Simulation summary

Formula & Space group & System & Method & Remark & Result & experimental value \\
\hline
ordered Hf$_{0.75}$Ti$_{0.25}$S$_{2}$ & - & atomically thin sheet, on the lattice of Hf3TiSe8 & HSE & - & calculated E$_{g}$^dir 1.830 eV & - \\
beta-TeO$_{3}$ & - & - & SG4 & - & calculated E$_{g}$^dir 1.381 eV & - \\
C$_{8}$H$_{4}$Cl$_{2}$N$_{2}$ & C2/c, monoclinic & at 2 GPa & GLLB-SC & - & calculated E$_{g}$^dir 3.538 eV & - \\
MgAl2TiO6 & P-3m1 & on the lattice of MgAl2ZrO6 & DFT-LDA & - & calculated E$_{g}$^dir 0.212 eV & - \\
SrPbHgO2Cl2 & Cm & on the lattice of BaPbHgO2Cl2 & HSE & - & calculated E$_{g}$^dir 4.133 eV; arithmetic mean of the Voigt and Reuss shear moduli 7.61 GPa; Young's modulus (Voigt–Reuss–Hill average) 20.06 GPa; Voigt-Reuss-Hill Poisson ratio ν$_{VRH}$ 0.317; aggregate compressional wave velocity V$_{P}$ 2.192 km/s; polycrystalline transverse sound velocity 1.134 km/s & - \\
ordered Ca$_{0.5}$Sr$_{0.5}$InCl$_{3}$ & R3, rhombohedral & - & r²SCAN & - & calculated E$_{g}$^dir 4.153 eV & - \\
C$_{2}$H$_{6}$N$_{10}$O$_{2}$ & P$\bar{1}$, triclinic & - & AK13 & - & calculated E$_{g}$^dir 3.665 eV & - \\
PtSe$_{2}$O$_{8}$ & C2/m, monoclinic & - & RS-DDH & - & calculated E$_{g}$^dir 4.762 eV & - \\
ordered Si$_{0.5}$Ge$_{0.5}$ & P$\bar{3}$m1, trigonal & - & HSE & - & calculated E$_{g}$^dir 1.466 eV & - \\
ordered In$_{0.5}$Al$_{0.5}$As & P3m1, trigonal & on the lattice of GaAlAs2 & GW (G₀W₀@r2SCAN) & - & calculated E$_{g}$^dir 1.636 eV & - \\
chalcopyrite AgAlS2 & I-42d & at 2 GPa & HSE12 & - & calculated E$_{g}$^dir 3.666 eV & AgAlS2 (chalcopyrite, I-42d) at ambient pressure: band gap = 3.13 eV \\
ordered CdSe$_{0.125}$S$_{0.375}$Te$_{0.5}$ & C2, monoclinic & - & r2SCANh & - & calculated E$_{g}$^dir 1.648 eV & - \\
ordered AgAl$_{0.5}$Ga$_{0.5}$O$_{2}$ & P2/m, monoclinic & - & SCAN & - & calculated E$_{g}$^dir 1.452 eV & - \\
LiBrF6 & R-3m & - & r²SCAN & - & calculated E$_{g}$^dir 3.970 eV & - \\
C$_{6}$H$_{8}$Cl$_{2}$N$_{2}$Pd & P2/c, monoclinic & -1% biaxial strain in the (010) plane & B3LYP & - & calculated E$_{g}$^dir 3.295 eV & - \\
CBrAs & R3m, rhombohedral & -0.5% biaxial strain in the (0001) plane & r2SCANh & - & calculated E$_{g}$^dir 4.001 eV & - \\
Ba$_{5}$TaSb$_{3}$O$_{15}$ & P3m1, trigonal & on the lattice of Sr5TaSb3O15 & r²SCAN & - & calculated E$_{g}$^dir 1.968 eV & - \\
SrHOF & P6$_{3}$mc, hexagonal & +4.5% shear strain between [1-100] and [11-20] & HSE & - & calculated E$_{g}$^dir 6.600 eV; ΔE vs. the undeformed cell 1.841 meV per atom; shear stress component 0.951 GPa & - \\
ilmenite-type ZnSnO3 & R-3 & -1% uniaxial strain along [0001] & GGA-PBEsol & - & calculated E$_{g}$^dir 1.471 eV & unstrained ZnSnO3 (R-3): band gap = 3.7 eV (powder, optical absorption) \\
C$_{4}$H$_{5}$NO$_{4}$S & P$\bar{1}$, triclinic & +4.5% biaxial strain in the (001) plane, other dimensions held & B3LYP & - & calculated E$_{g}$^dir 5.436 eV & - \\
ordered Ga$_{0.2}$Al$_{0.8}$P$_{0.2}$As$_{0.8}$ & R3m, rhombohedral & +3.38% shear strain between [1-100] and [11-20] & SCAN+rVV10 & - & calculated E$_{g}$^dir 1.551 eV & - \\
C$_{6}$H$_{8}$Al$_{2}$O$_{4}$ & P$\bar{1}$, triclinic & +2% uniaxial strain along [001] & evGW@r2SCAN & - & calculated E$_{g}$^dir 6.268 eV & - \\
AuCoO2 & R-3m & - & BLYP & doubtful: the gap is so narrow that the bands may be crossed or inverted & calculated E$_{g}$^dir 0.463 eV & - \\
C5H4N2O3S2 & P-1 & - & mTASK & - & calculated E$_{g}$^dir 3.278 eV & - \\